| Formula | Space group | System | Functional | Remark | Result | expt. |
|---|---|---|---|---|---|---|
| YF3 | Pm-3m | - | r2SCAN | - | K0 77 GPa | - |
| MgHg4Te5 | No. 160 | - | HSE06 | - | computed minimum direct energy gap 0.31 eV | - |
| Ca5Ga2As6 | No. 55 | - | r²SCAN with independent particles and HSE06's gap, at long wavelengths | - | zero-frequency birefringence at the independent-particle level 0.286; n(0) (IPA) 3.20 | - |
| indium titanate | No. 62 | - | r2SCAN | - | clamped-ion permittivity ε∞ computed with the r2SCAN functional 4.94 | - |
| CaMn4Al8 | No. 139 | - | r2SCAN | - | formation energy -0.29 eV atom⁻¹ | - |
| SrNiPdBi2 | No. 129 | - | r²SCAN+rVV10 | with spin-orbit coupling | energy relative to competing phases 69 meV per atom | - |
| CaCu4Al8 | No. 139 | - | r²SCAN, from the Fermi surface | - | direction-averaged plasma frequency 4.50 eV | - |
| CdMnGa4S8 | No. 81 | - | r²SCAN+rVV10 | - | magnetization M 0.00 μB/atom | - |
| Cu2GaBS4 | No. 82 | - | r2SCAN | - | rigidity modulus 50 GPa; modulus of elasticity 129 GPa | - |
| GdV6Sn6 (10-10) surface | No. 191 | - | r2SCAN | - | specific surface energy 1.38 J m-2 | - |
| CrSi2-type niobium digermanide | - | - | r²SCAN, from the Fermi surface | - | direction-averaged plasma frequency 3.44 eV | - |
| SrNi2Ge2 | I4/mmm | (102) surface, no spin | r2SCAN | - | specific surface energy 1.01 J m-2 | - |
| aluminum arsenite | No. 148 | - | r²SCAN+rVV10 | - | largest principal effective mass of holes 2.81 m_e; VB1–VB2 splitting at the VBM 1.21 eV; minimum energy spacing between the highest and second-highest valence bands near the band edge 1.11 eV; splitting between the spin-up and spin-down valence band maxima 0.00 eV | - |
| Pd5Te2 (20-1) surface | No. 12 | - | r²SCAN+rVV10 | - | vacuum work function 4.63 eV | - |
| zircon-type lutetium orthophosphate | - | - | HSEsol | - | computed Eg 8.07 eV | optical gap 8.6 eV (host exciton creation energy) |
| B2 YCd | No. 221 | - | linear response in PBEsol | - | electron-phonon coupling constant 0.41 | - |
| Hf3Nb2B6 | Cmmm | - | r2SCAN | - | K0 240 GPa | - |
| AgZnInTe3 | No. 20 | temperature: 600, bands: hse06, carriers: electrons, doping: 19 | AMSET without the carriers' screening of phonons (r²SCAN's bands fitted to HSE06's, with spin-orbit coupling) | - | fraction of electron scattering due to polar phonons in the pure crystal at 600 K 94 %; electron POP scattering rate at 600 K (undoped crystal) 35.6 per ps; AMSET-predicted Seebeck coefficient α at 600 K for 10¹⁹ cm⁻³ electron doping -126 μV K⁻¹ | - |
| Ho3N2 | No. 164 | - | r2SCAN | 4f levels left out | computed Eg 0.00 eV | - |
| Pd9Te4 | P21/c | - | r2SCAN | - | ρ 10.29 g/cm³; energy relative to competing phases 7 meV per atom; cohesive energy per atom 3.85 eV atom⁻¹; N(EF) 0.36 per eV per atom | density 10.64 g/cm³ (telluropalladinite, calculated from cell, X-ray) |
| gallium sesquisulfide | No. 166 | - | HSE06+D3 | - | magnetization M 0.00 μB/atom | - |
| Mn5SiC | Cmcm | - | r2SCAN | - | magnetization M 0.76 μB/atom | Mn5SiC (Cmc21): net moment 0.3 μB/atom (at 3 K, by magnetisation measurements, on a powder) |
| Sr6Bi3O | No. 36 | - | r²SCAN+rVV10, from the optical spectrum | - | plasma frequency of the conduction electrons 1.58 eV | - |
| Sr3PtZn3 (10-1) surface | No. 12 | - | r2SCAN | - | specific surface energy 0.57 J m-2 | - |
| Mg2Sn2As3P | No. 5 | - | r²SCAN+rVV10 | - | rigidity modulus 26 GPa; modulus of elasticity 67 GPa | - |
| TiTaN | No. 156 | - | r2SCAN | - | K0 249 GPa | - |
| Sr3Cu2O5 | Immm | - | r²SCAN+U | - | ρ 5.58 g/cm³; energy relative to competing phases 4 meV per atom | - |
| Zr6AuBi2 | No. 189 | - | r2SCAN | - | magnetization M 0.00 μB/atom | - |
| BeGeN2 | Pna21 | (210) surface | r2SCAN | may be polar | specific surface energy 2.32 J m-2 | - |
| CsCuS3 | No. 15 | - | r²SCAN+rVV10 | - | magnetization M 0.00 μB/atom | - |
| SmNbB4 | No. 65 | - | r2SCAN | - | volume 11.4 Å3/atom | - |
| Nd3AlO6 | Cmc21 | - | HSE06+D3 | 4f levels left out | computed minimum direct energy gap 5.85 eV | - |